Formula; Space group; Theory; Result; experiment
Sr2AgCd; Fm-3m; r2SCAN; E_form -0.26 eV/atom; -
TiMo2Al; P42/mmc; r2SCAN; E_form -0.26 eV/atom; -
ScPaF8; Pm-3m; r2SCAN+rVV10; volume 12.6 A^3/atom; -
Re4CoAl4; I4mm; r2SCAN; E_form -0.35 eV/atom; -
lead metagermanate (PbGeO3); R-3; DD-r2SCANH with spin-orbit coupling; calculated electronic band gap 4.82 eV; PbGeO3 (phase not stated): optical gap = 3.94 eV (powder, nanostructure, flower-like microstructures of nanorods 100-300 nm wide, optical absorption edge)
K2NiH7; R-3m; PBE; "density 1.77 g/cm³; energy above the lowest-energy combination of other phases 31 meV atom⁻¹; cohesive energy per atom 2.39 eV/atom"; -
YCl2F; P63/mmc; rev-vdW-DF2; calculated band gap of the free-standing monolayer 4.78 eV; -
zirconium(III) bromide (ZrBr3); P63/mcm; r2SCAN+rVV10; volume 30.6 A^3/atom; -
KIrS2; R-3m; r2SCAN+rVV10; volume 19.7 A^3/atom; -
TcCo2Pd2; P63/mmc; r2SCAN; "density 10.69 g/cm³; energy above the lowest-energy combination of other phases 113 meV atom⁻¹; cohesive energy per atom 4.72 eV/atom; electronic DOS g(EF) 0.65 per eV per atom"; -
CrFeAs; Pnma; r2SCAN; calculated electronic band gap 0.00 eV; CrFeAs (P-62m): band gap = 0 eV (metallic, no gap)
Lu2YFe3Al3; Imma; r2SCAN; volume 17.7 A^3/atom; -
protactinium(V) oxybromide (PaOBr3); C2/m; r2SCAN+rVV10; "density 5.62 g/cm³; energy above the lowest-energy combination of other phases -34 meV atom⁻¹; cohesive energy per atom 5.10 eV/atom"; -
Rh4Te; P4/nmm; PBE; E_form -0.01 eV/atom; -
K2MgCdF6; P4/mmm; HSE06; calculated electronic band gap 6.57 eV; -
SmZnSb2; P4/nmm; r2SCAN; E_form -0.64 eV/atom; -
(H3O)Na3(SO4)2·H2O; P1; r2SCAN; E_form -1.54 eV/atom; -
FeCrO2(OH)2; P21/c; r2SCAN+rVV10; E_form -1.71 eV/atom; -
ordered SrMn2Sb0.5P1.5; P4mm; r2SCAN+rVV10; volume 20.9 A^3/atom; -
ThNiSn; Pnma; r2SCAN; "density 10.34 g/cm³; cohesive energy per atom 5.21 eV/atom; electronic DOS g(EF) 0.362 per eV per atom"; -
CaMnSi2O6; C2/c; r2SCAN+U+rVV10; magnetization M 0.00 Bohr magnetons per atom; -
Gd2Pd4InSn; P4/mmm; PBE; volume 20.1 A^3/atom; -
LiLuSe2; P2/m; HSE06; calculated electronic band gap 2.13 eV; -
V2B2C; R-3m; r2SCAN; volume 8.3 A^3/atom; -